perovskite scandium chromite, transition: Néel
functional: r2SCAN fit to orders, Monte Carlo
Néel temperature TN from a fit to the energies of magnetic orderings: 61 K
expt.: Néel temperature = 73 K (by magnetic susceptibility and heat capacity)

orthorhombic bismuth iron oxide, transition: Néel
functional: r2SCAN+U+rVV10 fit to orders, Monte Carlo
Néel temperature TN from a fit to the energies of magnetic orderings: 516 K
expt.: BiFeO3 (rhombohedrally distorted perovskite, R3c): Néel temperature = 640 K (G-type)